Computed values

| formula | symmetry | system | experiment | theory | remark | result |
|---|---|---|---|---|---|---|
| CaY8 | I4/mmm | neutral C interstitial, 27-atom cell, Y-rich | - | r²SCAN | - | ΔE_f -1.13 eV |
| CaLaPt₄In₂ | P6̄m2, hexagonal | substitutional Pd impurity at the Pt site (next to 3 Ca, 3 In, 1 La and 4 Pt), 1 in every 16 substituted | - | HSE12s | - | DOS near E_F (about ±0.4 eV) 0.363 states/eV per atom |
| tungsten sulfoselenide (WSeS) | P6̄m2, hexagonal | - | WSeS (P3m1): optical gap = 1.89 eV (film, 1 layer, 4 K, reflectance contrast and photoluminescence) | r2SCAN+rVV10 | - | calculated largest energy gap near the Fermi level 0.853 eV; calculated energy gap between occupied and unoccupied states 0.853 eV |
| Ag3Cu2Al2 | R3m | - | - | GGA-PBEsol | - | calculated band-gap energy 0.00 eV |
| Ag₂H₂OFI | P2₁, monoclinic | neutral Ag vacancy defect (7-fold site), simulation box of 28 atoms | - | GGA-PBEsol | - | largest host-atom relaxation distance 0.361 Å |
| Na₃InCl₆ | R3̄, rhombohedral | substitutional Te impurity at the Cl site, 1 in every 18 substituted | - | SCAN | doubtful: it includes the strain energy of another functional's geometry | substitutional energy 3.27 eV |
| Nb₃Rh | Pm3̄n, cubic | substitutional Co impurity at the Nb site, 1 in every 24 substituted | - | r²SCAN | - | DOS near E_F (about ±0.4 eV) 0.864 states/eV per atom |
| Sc₄Cu₃AgO₈ | Imm2, orthorhombic | - | - | r²SCAN | doubtful | harmonic mean of the directional hole effective masses 5.329 m_e |
| MgHgS₂ | Cm, monoclinic | (010) slab, 3.8 Å slab | - | GGA-PBEsol | - | calculated minimum direct band gap 2.120 eV |
| CdI2-type calcium iodide | P3̄m1, trigonal | - | band gap = 6.0 eV | GW (G0W0@PBEsol) | - | calculated band-gap energy 5.92 eV |
| Pd₄GeSe₈ | R3̄m, rhombohedral | neutral Pd vacancy defect (site 2 of 2), simulation box of 26 atoms | - | HSE | - | DOS near E_F (about ±0.4 eV) 0.302 states/eV per atom |
| GdNbO4 | C2/c | - | - | HISS | - | max. atomic spin moment m_s 6.938 μB |
| Al₂Ga₃P₂As₃ | Cm, monoclinic | - | - | mBEEF | - | calculated band-gap energy 1.76 eV |
| Ta₄MnSi | P4/mcc, tetragonal | - | - | r²SCAN | - | lattice parameter along the a axis 6.210 Å; lattice parameter c 5.010 Å; D_calc 13.87 g/cm³; ⟨d_NN⟩ 2.563 Å; minimum nearest-neighbour distance 2.505 Å |
| HfNb₂Mo₈ | C2/m, monoclinic | substitutional Pb impurity at the Nb site, 25% Pb-doped | - | GGA-PBEsol | - | DOS near E_F (about ±0.4 eV) 0.655 states/eV per atom |
| BaPt₄Si₄ | I4/m, tetragonal | (100) slab, 16.9 Å slab | - | HSE | - | work function φ 4.15 eV |
| BiIO₄ | Pca2₁, orthorhombic | substitutional P impurity at the O site (site 2 of 4), 1 in every 16 substituted | undoped BiIO4 (Pca21): band gap = 3.0 eV (powder, UV-vis diffuse reflectance) | LDA | doubtful: the moment doesn't fit the electron count, so bands are partly filled on this k-mesh | calculated largest energy gap near the Fermi level 1.080 eV; calculated energy gap between occupied and unoccupied states 0.000 eV |
| La₂Pt₃Sn | P6₃/mmc, hexagonal | substitutional In impurity at the Sn site, 1 in every 6 substituted | - | r²SCAN | - | DOS near E_F (about ±0.4 eV) 0.670 states/eV per atom |
| YScO₄ | Cm, monoclinic | (010) slab, 3.5 Å slab | - | HSE | - | ⟨d_NN⟩ 1.831 Å; slab thickness d between the centres of the outermost atoms 2.074 Å; minimum nearest-neighbour distance 1.448 Å |
| TaCu₂Al | P4/mmm, tetragonal | (110) slab, 10.1 Å slab | - | LDA | - | DOS near E_F (about ±0.2 eV) 0.632 states/eV per atom |
| Pt2PdTe4Se2 | Cm | - | - | HSE06+D3(BJ) | - | atomic volume 21.6 Å³/atom |
| ScInTe₃ | Cmc2₁, orthorhombic | nanosheet, 2-layer slab | - | r²SCAN | - | calculated minimum direct band gap 0.963 eV |
| Nd2O2S | P-3m1 | - | - | TASK | - | max. atomic spin moment m_s 2.871 μB |
| Tl₂Cu₂ZrS₄ | C2/m, monoclinic | (010) slab, 7.4 Å slab | - | HSE | - | EA 3.32 eV |
| Zr4NbGa3 | I4/mcm | (101) surface, 7.0 Å film | - | HSE | - | calculated band-gap energy 0.00 eV |
| GdCuIn | P6̄2m, hexagonal | (101̄0) slab, 6.4 Å slab | - | GGA-PBEsol | - | ⟨d_NN⟩ 2.768 Å; slab thickness d between the centres of the outermost atoms 4.957 Å; minimum nearest-neighbour distance 2.692 Å |
| tungsten dichloride dioxide (WO₂Cl₂) | Cc, monoclinic | nanosheet, 2-layer slab | bulk WO2Cl2 (Cc): band gap = 2.8 eV (UV-vis diffuse reflectance) | r²SCAN | - | calculated band-gap energy 2.53 eV |
| Ru₄CoAl₅ | P4/mmm, tetragonal | - | - | LDA | doubtful: it includes the strain energy of another functional's geometry | heat of formation -0.63 eV/atom |
| V4N5 | I4/m | - | - | r²SCAN | - | atomic volume 9.0 Å³/atom |
| Ba₃Rh₂O₇ | I4/mmm, tetragonal | neutral Ba vacancy defect (12-fold site), simulation box of 24 atoms | - | r²SCAN | - | mean outward displacement of first-shell atoms from the defect site 0.040 Å; largest host-atom relaxation distance 0.138 Å |
| CdHg₄Te₅ | Cm, monoclinic | substitutional Al impurity at the Hg site (site 2 of 2), 1 in every 12 substituted | - | r²SCAN | doubtful | substitutional energy -0.22 eV |
| germanium nitride (Ge₃N₄) | P31c, trigonal | - | Ge3N4 (phase not stated): formation enthalpy = -15.1 kcal/mol (298 K) | r2SCAN+rVV10 | doubtful: it includes the strain energy of another functional's geometry | heat of formation -0.23 eV/atom |